Calculated properties

compound & symmetry & system & method & remark & calculated E_g [eV] & lab value \\
\hline
rhombohedral Bi2Se3 & R-3m & - & LDA & doubtful: the gap is so narrow that the bands may be crossed or inverted & 0.04 & band gap 0.27 eV (tetradymite, 298 K) \\
trigonal Te & - & (10-11) surface, film thickness 14.8 Å & GGA-PBEsol & - & 0.00 & bulk Te (P3221): band gap 0.33 eV \\
Mg3N8Si2Sn2Zn & C2, no. 5 & - & vdW-DF2 & - & 2.13 & - \\
BCoW & Pnma, no. 62 & - & GGA-PBEsol & - & 0.00 & - \\
NiPtSi2 & Pmc2_1, no. 26 & (010) surface, film thickness 5.9 Å & r²SCAN & - & 0.00 & - \\
AlGa2NP2 & Imm2, no. 44 & (100) surface, film thickness 7.2 Å & r²SCAN & - & 0.80 & - \\
CNZr2 & P4/mmm, no. 123 & (110) surface, film thickness 11.6 Å & GGA-PBE & - & 0.00 & - \\
KNO3 phase IV & - & (010) surface, film thickness 5.3 Å & HSE & - & 5.52 & - \\
Pt2SSe3 & C2/m, no. 12 & - & PBE+D3(BJ) & - & 0.00 & - \\
Ge4Pd3PtZr4 & Pm, no. 6 & - & GGA-PBE & - & 0.00 & - \\
GeSe2 & Fdd2, no. 43 & (010) surface, film thickness 16.1 Å & GGA-PBE & - & 1.05 & bulk GeSe2 (amorphous): optical gap 2.2 eV (optical absorption) \\
InScSe3 & P3m1, no. 156 & freestanding sheet, 1 monolayer & HSE & - & 1.58 & - \\
GeHf2O8Si & I-4, no. 82 & - & HSE06@PBE & - & 6.33 & - \\
cubic NaO3Ta & - & - & LDA & - & 2.27 & NaO3Ta (phase not stated): band gap 4.0 eV (powder, NiO-loaded photocatalyst) \\
SnSi3Ge4 & Cm & - & GFN1-xTB (tight binding) & - & 0.00 & - \\
Si & Ia-3 & - & GGA-PBEsol & - & 0.00 & band gap 0.03 eV (far-infrared transmission) \\